r2SCAN+rVV10+SOC predicts that TlF [No. 129] has a V/N of 20.2 Å3/atom. Measurements on it find a volume of 21.91 Å³/atom (diffraction).

SevenNet-0 (machine-learned potential) predicts that SrCu2SiS4 [No. 121] (+2.4% biaxial strain in the (001) plane) has a V/N of 19.9 Å3/atom.

HSE06 predicts that SrCu2Te2 [No. 139] has a V/N of 24.9 Å3/atom.

LDA predicts that CdAg [No. 141] has a V/N of 17.4 Å3/atom. Measurements on CdAg (Pm-3m) find a volume of 18.46 Å³/atom (diffraction).

PET-MAD-S 1.6 (machine-learned potential) gives Ga7PAs4Sb2 [R3m] a V/N of 24.1 Å3/atom.

SCAN+rVV10 predicts that V2AlC MAX phase [P63/mmc] (+4.5% uniaxial strain along [1-100]) has a V/N of 12.0 Å3/atom.

r2SCAN+D3(BJ) predicts that ordered Sr0.5Ca1.5P [No. 166] has a V/N of 36.0 Å3/atom.

HSE06 predicts that Ba3Mg2Cu2As4 [No. 164] has a V/N of 26.1 Å3/atom.